monoclinic In5AlAs6 (Cm) (uniaxially strained by +1% along [010]) was studied in PBEsol, where its total energy per atom referenced to zero strain equals 0.481 meV per atom and its uniaxial stress σ (positive in tension) equals 0.701 GPa.
tetragonal HgCd2SeTe2 (I-4m2) was studied in PBEsol, where its a-axis length equals 4.516 Å, its unit cell dimension c equals 18.99 Å, its ρ_calc equals 6.513 g/cm^3 and its ⟨dNN⟩ equals 2.737 Å.
Within PBE, orthorhombic ordered Cd0.5Zn0.5S0.5Se0.5 (Pmm2) (uniaxially strained by -0.8% along [001]) is found to have an a-axis length of 4.087 Å, a cell parameter along the b axis of 4.138 Å, a unit cell dimension c of 5.838 Å, a ρ_calc of 4.858 g/cm^3, a ⟨dNN⟩ of 2.462 Å and a shortest Se–X distance (X in the first shell) of 2.485 Å.
Within r2SCAN+rVV10, Sb2SeTe2 (R3m) (+0.8% biaxial strain in the (0001) plane) is found to have a calculated bandgap energy of 0.19 eV. In the lab, unstrained Sb2SeTe2 (alloy, R-3m) shows a band gap of 0.38 eV (4.2 K, infrared transmission).
orthorhombic MgGeO2I2 (Pmm2) was studied in SevenNet-0 (machine-learned potential) (remark: doubtful: it includes the strain energy of another functional's geometry), where its formation enthalpy equals -1.32 eV/atom.
Within PBEsol, HfTiO4 (Pc) is found to have an average distance from the Ti site to its 7 nearest neighbors of 2.119 Å.
Within RPBE, Ag7Mg (P-6m2) (on the lattice of Li7Mg) is found to have a mean density of states in a window of roughly ±0.2 eV centred on EF of 0.345 states/eV per atom.
Ti2TaMoSe8 (Pmm2) (-1.2% biaxial strain in the (010) plane) was studied in rev-vdW-DF2, where its a-axis length equals 3.385 Å, its cell parameter along the b axis equals 12.80 Å, its unit cell dimension c equals 5.872 Å, its ρ_calc equals 6.556 g/cm^3, its ⟨dNN⟩ equals 2.557 Å and its shortest Se–X distance (X in the first shell) equals 2.550 Å.